Simulation summary

1. WMoSe$_{4}$ (Pmma), +3% equibiaxial strain in (100), other strain components zero: PBE+D3(BJ) ε$_{s}$ 14.1
2. Sr2ZrTiO6 (Fm-3m): DFT (PBEsol) lowest zone-center optical phonon frequency (negative if imaginary) -145.7 cm⁻¹
3. SrFeO$_{2}$ (P4/mmm): DFT (PBEsol) density ρ 5.654 g/cm^3, average nearest-neighbor distance 2.092 Å, lattice constant a 3.849 Å, lattice constant c 3.479 Å, avg. NN distance at the Sr site (8 neighbors) 2.594 Å [experimental value: a = 3.991, c = 3.475 Å (295 K, synchrotron powder X-ray diffraction)]
4. Ti$_{3}$Al$_{5}$ (Pmmm), uniaxial [100] strain of +2%: DFT (PBE) DOS near E$_{F}$ (about ±0.2 eV) 0.603 states/eV per atom
5. In4TeSeS2 (P3m1): PBE+D3(BJ) B$_{0}$ 28 GPa
6. GeSi$_{9}$ (I$\bar{4}$m2): DFT (PBE) electron effective mass m* 0.26 m_0
7. AlB$_{2}$N$_{3}$ (Cm): rev-vdW-DF2 calculated E$_{g}$ (direct) 3.508 eV
8. CsKMnF$_{6}$ (F$\bar{4}$3m): r2SCAN meta-GGA magnetization M 0.33 μ_B/atom
9. WMoO6, sheet, +1% uniaxial strain in its plane, at right angles to a shortest lattice vector: HSE06@PBE calculated energy band gap 3.08 eV
10. GaInB2N4 (Cm): DFT (PBEsol) density ρ 5.858 g/cm^3, average nearest-neighbor distance 1.701 Å, lattice constant a 10.76 Å, unit cell dimension b 2.913 Å, lattice constant c 5.247 Å, lattice angle β of the conventional cell 115.3 degrees
11. PdO (P42/mmc), on the lattice of NiO: DFT (PBE) calculated energy band gap 0.00 eV [experimental value: PdO (phase not stated): band gap 0.8 eV (approximate, p-type)]
12. zinc-blende gallium(III) arsenide (F$\bar{4}$3m), +2% equibiaxial strain in (110), other strain components zero: Tersoff (force field) energy relative to the unstrained structure 9.330 meV per atom, average in-plane normal stress (+ tensile, − compressive) 3.167 GPa
13. CdZnO$_{2}$ (P3m1): SevenNet-0+D3(BJ) (machine-learned potential) E$_{f}$ -1.22 eV/atom
14. KLaSn2O6 (P4/mmm), +2% uniaxial strain along [001]: DFT (PBEsol) volume 13.6 Å³ per atom
15. HfWN$_{2}$ (P$\bar{6}$m2): r2SCAN meta-GGA E$_{f}$ -0.95 eV/atom
16. In$_{2}$Al$_{8}$P$_{5}$Sb$_{5}$ (Cm): mBJ electron effective mass m* 0.44 m_0